DFT results

DFT-r2SCAN predicts that the (11-20) surface of ordered Cd0.8Zn0.2Se0.2Te0.8 (R3m) (8.9 Å film) has a VBM depth below vacuum of 5.62 eV.
r2SCAN+rVV10 gives the (100) surface of ordered Cd0.6Zn0.4Se0.4Te0.6 (Imm2) (8.7 Å film) a VBM depth below vacuum of 5.50 eV.
GAM gives the (11-20) surface of CdS (R3m) (10.3 Å film) a VBM depth below vacuum of 6.09 eV. Measurements on CdS (P63mc) find an ionisation energy of 7.26 eV (photoemission).
DFT-PBEsol gives the (100) surface of Ag2AuVS4 (I-42m) (8.3 Å film) a VBM depth below vacuum of 5.70 eV.
DFT-HSE06 predicts that a two-dimensional structure of LaPtI has a VBM depth below vacuum of 5.31 eV.
DFT-r2SCAN gives the (001) surface of CaMgGe (Pnma) (8.3 Å film) a VBM depth below vacuum of 2.62 eV.
DFT-PBEsol predicts that the (100) surface of NaLiZnO2 (C2/m) (15.8 Å film) has a VBM depth below vacuum of 4.10 eV.
rev-vdW-DF2 predicts that a two-dimensional structure of ordered MoS0.5Te1.5 (Pmn21) (2 layers) (remark: doubtful) has a VBM depth below vacuum of 4.55 eV.
BEEF-vdW gives the (010) surface of Pb5SnTe6 (C2/m) (13.6 Å film) a VBM depth below vacuum of 4.76 eV.
DFT-PBEsol predicts that the (010) surface of BaPbHgO2Br2 (Cm) (10.3 Å film) has a VBM depth below vacuum of 5.25 eV.
vdW-DF-cx gives the (001) surface of VSnS4 (P21/c) (6.2 Å film) a VBM depth below vacuum of 4.92 eV.
HISS+SOC predicts that the (001) surface of ScIrO4 (P21/c) (10.6 Å film) has a VBM depth below vacuum of 7.14 eV.